r2SCAN meta-GGA run on Ni5Co3Sc2 (space group R-3m) (remark: the magnetic order is undecided) finished: largest atomic moment = 1.99 μB, magnetisation = 0.00 T, size of the spin polarisation at Fermi level = 0.00 %, lead of parallel spins over the best other order = -1 meV per magnetic atom
r2SCAN meta-GGA run on Fe2Hf (space group I4/mmm) finished: largest atomic moment = 2.66 μB, magnetisation = 0.00 T, size of the spin polarisation at Fermi level = 0.00 %, lead of parallel spins over the best other order = -9.5 meV per magnetic atom; vs expt.: Fe2Hf (MgCu2 type, Fd-3m): saturation moment per atom 0.973 μB
r2SCAN+rVV10 run on TcCCl7 (space group P-1) finished: largest atomic moment = 1.84 μB, magnetisation = 0.00 T, lead of parallel spins over the best other order = -5 meV per magnetic atom
r2SCAN meta-GGA run on AlWCa2 (space group Pmma) (remark: the magnetic order is undecided) finished: largest atomic moment = 0.03 μB, magnetisation = 0.01 T, size of the spin polarisation at Fermi level = 5 %
r2SCAN meta-GGA run on Y5B (space group Pmmn) (remark: the magnetic order is undecided) finished: largest atomic moment = 0.41 μB, magnetisation = 0.18 T, size of the spin polarisation at Fermi level = 2 %, lead of parallel spins over the best other order = 0.0 meV per magnetic atom
r2SCAN+U run on Sc3NiO6 (space group P-1) finished: largest atomic moment = 1.02 μB, magnetisation = 0.10 T, lead of parallel spins over the best other order = 1 meV per magnetic atom
r2SCAN+U run on spinel CoNi2O4 (space group Fd-3m) finished: largest atomic moment = 2.71 μB, magnetisation = 0.17 T, size of the spin polarisation at Fermi level = 100 %, lead of parallel spins over the best other order = -106 meV per magnetic atom
r2SCAN meta-GGA run on Mg3MnScN4 (space group P21/m) finished: largest atomic moment = 2.62 μB, magnetisation = 0.00 T, size of the spin polarisation at Fermi level = 0.00 %, lead of parallel spins over the best other order = -155 meV per magnetic atom
r2SCAN+U run on MoNiCa2O6 (space group R3) (remark: the magnetic order is undecided) finished: largest atomic moment = 1.69 μB, magnetisation = 0.19 T, lead of parallel spins over the best other order = 0.0 meV per magnetic atom
r2SCAN meta-GGA run on Zn2NiMnHfGe4 (space group Cm) (remark: the magnetic order is undecided) finished: largest atomic moment = 3.46 μB, magnetisation = 0.24 T, size of the spin polarisation at Fermi level = 16 %, lead of parallel spins over the best other order = 1 meV per magnetic atom
r2SCAN meta-GGA run on Mn2LiF9 (space group P321) finished: largest atomic moment = 2.35 μB, magnetisation = 0.00 T, lead of parallel spins over the best other order = -8 meV per magnetic atom
r2SCAN+U run on Bi2CoMnO6 (space group C2/c) finished: largest atomic moment = 2.75 μB, magnetisation = 0.59 T, lead of parallel spins over the best other order = 7 meV per magnetic atom
r2SCAN meta-GGA run on fct PtCo finished: largest atomic moment = 2.20 μB, magnetisation = 1.07 T, size of the spin polarisation at Fermi level = 59 %, lead of parallel spins over the best other order = 25 meV per magnetic atom; vs expt.: ordered moment 1.7 μB (for Co, on a powder), net moment 1.2 μB/atom
r2SCAN+U run on ZrNi2O5 (space group P-1) finished: largest atomic moment = 1.66 μB, magnetisation = 0.00 T, lead of parallel spins over the best other order = -9 meV per magnetic atom
r2SCAN meta-GGA run on CrNi2Ir (space group P4/mmm) finished: largest atomic moment = 2.44 μB, magnetisation = 0.37 T, size of the spin polarisation at Fermi level = 68 %, lead of parallel spins over the best other order = 90 meV per magnetic atom
r2SCAN meta-GGA run on TaNiBa2O6 (space group Fm-3m) (remark: the magnetic order is undecided) finished: largest atomic moment = 1.62 μB, magnetisation = 0.09 T
r2SCAN+rVV10 run on Ti2AsF (space group P4bm) (remark: the magnetic order is undecided) finished: largest atomic moment = 0.68 μB, magnetisation = 0.09 T, size of the spin polarisation at Fermi level = 21 %, lead of parallel spins over the best other order = 2 meV per magnetic atom
r2SCAN+rVV10 run on ScFeGeSe5 (space group P-1) finished: largest atomic moment = 3.54 μB, magnetisation = 0.00 T, size of the spin polarisation at Fermi level = 0.00 %, lead of parallel spins over the best other order = -90 meV per magnetic atom
r2SCAN+U run on Ni2Cu2O5 (space group C2/m) finished: largest atomic moment = 1.65 μB, magnetisation = 0.27 T
r2SCAN meta-GGA run on AuPdV (space group Pmmn) finished: largest atomic moment = 1.90 μB, magnetisation = 0.00 T, size of the spin polarisation at Fermi level = 0.00 %, lead of parallel spins over the best other order = -171.2 meV per magnetic atom
r2SCAN meta-GGA run on Co3NiCu6 (space group R3m) (remark: the magnetic order is undecided) finished: largest atomic moment = 1.99 μB, lead of parallel spins over the best other order = -2 meV per magnetic atom
r2SCAN meta-GGA run on Zn5Pt4Co (space group P4/m) (remark: the magnetic order is undecided) finished: largest atomic moment = 1.36 μB, magnetisation = 0.00 T, size of the spin polarisation at Fermi level = 0.00 %, lead of parallel spins over the best other order = -0.8 meV per magnetic atom
r2SCAN+U run on AlCo2LaO5 (space group Cc) finished: largest atomic moment = 2.59 μB, magnetisation = 0.00 T, lead of parallel spins over the best other order = -25.3 meV per magnetic atom
r2SCAN meta-GGA run on Ni2Pd4Te (space group P4/mmm) (remark: the magnetic order is undecided) finished: largest atomic moment = 1.30 μB, magnetisation = 0.23 T, size of the spin polarisation at Fermi level = 28 %